First-principles data

SrSbAsO6 (P312, #149) / HSE / theoretical band gap 5.1 eV
Au3InBi (P3m1) / WC / theoretical band gap 0.0 eV
ordered GaP0.6As0.4 (Imm2, #44) / HSE / theoretical band gap 2.0 eV [measured: GaP0.6As0.4 (alloy, F-43m): band gap = 2.1 eV (300 K)]
Ru3Rh3Co2 (R-3m), (11-20) surface, 6.6 Å film / GGA-PBEsol / theoretical band gap 0.0 eV
InAuPt2La3Mg2(010) slab (Amm2, #38), 13.2-Å-thick slab / HISS / theoretical band gap 0.0 eV
RhTa(101) slab (P4/mmm, #123), 13.7-Å-thick slab / HISS+SOC / theoretical band gap 0.0 eV [measured: bulk RhTa (phase not stated): band gap = 0 eV (a metal, no gap)]
RhMg2Si(10-10) slab (P63/mmc, #194), 10.8-Å-thick slab / HSE / theoretical band gap 0.0 eV
At2Br (C2), sheet, 2 layers / rev-vdW-DF2 / theoretical band gap 0.9 eV